Within evGW0 from r2SCAN, YScO3 (Ibca) is found to have an E_g^dir (evGW₀) of 6.58 eV.

mullite-type Bi2Ga4O9 was studied in evGW0 from r2SCAN, where its E_g^dir (evGW₀) equals 5.17 eV. Experimentally, Bi2Ga4O9 (Pbam) has a band gap of 2.75 eV (powder).

NaBaRhH6 (F-43m) was studied in evGW0 from r2SCAN, where its E_g^dir (evGW₀) equals 5.27 eV.

Within evGW0 from r2SCAN, half-Heusler LiMgP (F-43m) is found to have an E_g^dir (evGW₀) of 3.96 eV.